Computed values

(010) NiAsS surface (Pca21), d_slab = 5.6 Å
functional: r2SCAN+rVV10
vacuum work function: 4.95 eV

AuCu5 (Cmmm), (100) surface, 5.5 Å film
functional: GGA-PBEsol
specific surface energy: 1.71 J/m²

K2NiF4-type Ca2SiO4 (I4/mmm)
functional: GGA-PBEsol
unit-cell parameter a: 3.565 Å
c-axis lattice parameter: 11.58 Å
experiment: a = 3.564, c = 11.66 Å (α_HP)

(001) MgRh2Si surface (Cmcm), d_slab = 17.5 Å
functional: GGA-PBEsol
calculated band gap: 0.00 eV

CrNi3 (P63/mmc), neutral Ni vacancy, 24-atom cell
functional: HSE
density of electronic states g(E) within roughly 0.4 eV on either side of the Fermi level: 0.347 states/eV per atom
spin polarization near the Fermi level: -9.37 %
net spin magnetic moment per cell: 10.32 μ_B
maximum site-projected spin moment: 3.621 μ_B

chalcopyrite CdSiAs2
functional: LDA
remark: doubtful: it includes the strain energy of another functional's geometry
heat of formation: -0.09 eV atom⁻¹
experiment: formation enthalpy -74.5 kJ/mol

ScZrP2 (R-3m), neutral N interstitial, 52-atom cell, from the pure elements
functional: PET-MAD-S 1.6 (machine-learned potential)
ΔEf: 0.90 eV

(001) Ti3MoPt surface (Cmcm), d_slab = 8.8 Å
functional: HSE
remark: doubtful: it includes the strain energy of another functional's geometry
specific surface energy: 2.34 J/m²

(010) Ba5SnS6 surface (C2/m), d_slab = 19.9 Å
functional: GGA-PBEsol
electron affinity χ: 1.54 eV

Ba6PtAu2Zn (R3), neutral V_{Ba} center (site 1 of 2), 30-atom simulation cell
functional: HSE
density of electronic states g(E) within roughly 0.4 eV on either side of the Fermi level: 0.640 states/eV per atom

Sr2CaI6, neutral V_{Ca} center in a sheet, 45-atom simulation cell
functional: HISS
electron affinity χ: 5.58 eV

AgCu4Bi (F-43m)
functional: MS-B86bl
remark: doubtful
density of electronic states g(E) within roughly 0.4 eV on either side of the Fermi level: 0.237 states/eV per atom

ordered Hf1.5Zr1.5CN2 (P3m1), neutral V_{Zr} center (site 1 of 3), 36-atom simulation cell
functional: r2SCAN+SOC
density of electronic states g(E) within roughly 0.4 eV on either side of the Fermi level: 0.237 states/eV per atom

(11-20) CsRhSe2 surface (P-3m1), d_slab = 9.7 Å
functional: r2SCAN+D3(BJ)-ATM
specific surface energy: 0.60 J/m²

VZnHgGa (Pmmm)
functional: HSE
calculated band gap: 0.00 eV

ordered BaIn0.5Ga0.5Bi (Pm)
functional: r²SCAN
formation energy referenced to the P3m1 phases of BaGaBi and BaInBi: 5.589 meV atom⁻¹

D022 VAl3, Ru_{Al} center (site 2 of 2), 1-in-27 replacement
functional: MACE-MPA-0 (machine-learned potential)
ΔE_sub: -0.45 eV

(100) Fe3PtNi3 surface (I4mm), d_slab = 6.4 Å
functional: GGA-PBEsol
net magnetization: 1.52 Bohr magnetons per atom

Cs2AcYS4 (P2/m), As_{S} center (next to 2 Ac and 1 Y), 1-in-16 replacement
functional: r²SCAN
ΔE_sub: 3.29 eV

PoHgSe2 (C2/m), sheet, layer count 4
functional: rVV10
electron affinity χ: 4.82 eV

(001) Sr2La2O5 surface (Cmce), d_slab = 13.6 Å
functional: SOGGA
electron affinity χ: 1.29 eV

Hf2NbAl (Cmcm), neutral H_{i} center, 32-atom simulation cell
functional: HISS
density of electronic states g(E) within roughly 0.4 eV on either side of the Fermi level: 0.637 states/eV per atom

Ag2CuTaTe4 (P-42m)
functional: MS1
CBM effective mass: 0.93 m₀

SrIn2S4 (I422)
functional: PET-MAD-S 1.6 (machine-learned potential)
mean atomic volume: 26.2 Å^3/atom
experiment: SrIn2S4 (Fddd): volume 25.66 Å³/atom (diffraction)

Pt7Ni5 (P2/m), neutral Ni_{Pt} center (next to 7 Ni and 5 Pt), Pt-rich limit, 24-atom supercell
functional: optPBE-vdW
remark: doubtful: it includes the strain energy of another functional's geometry
ΔEf: 0.11 eV

ScInS2 (P63/mmc), (11-20) surface, 7.3 Å film
functional: HSEsol
electron affinity χ: 2.84 eV

(11-20) Hf3ZrN3 surface (R3m), d_slab = 4.8 Å
functional: HSE
remark: doubtful: the average over energy may be far from the value at the Fermi level itself, and can even change the other way
density of electronic states g(E) within roughly 0.2 eV on either side of the Fermi level: 0.416 states/eV per atom

MnFe2Ni4Ga (Amm2)
functional: PBEsol+DMFT
largest persistent d-electron local moment in the paramagnet: 3.217 μ_B
maximum short-time (τ = 0) d-shell moment: 3.463 μ_B

Mg2Cd3S4Te (I-4m2), Ag substituting for Cd (next to 4 S), 1 in 15
functional: r²SCAN
remark: doubtful
net spin magnetic moment per cell: 0.996 μ_B

AgCu2PS4 (Pmn21), Ir_{Ag} center, 1-in-4 replacement
functional: r²SCAN
net spin magnetic moment per cell: 2 μ_B
maximum site-projected spin moment: 0.816 μ_B

(10-10) Sc2SiTe surface (R-3m), d_slab = 4.5 Å
functional: HSE
vacuum work function: 3.82 eV

SiS2, (010) film, about 12 Å thick, with O for the outermost S
functional: LDA
E_vac − E_VBM: 6.84 eV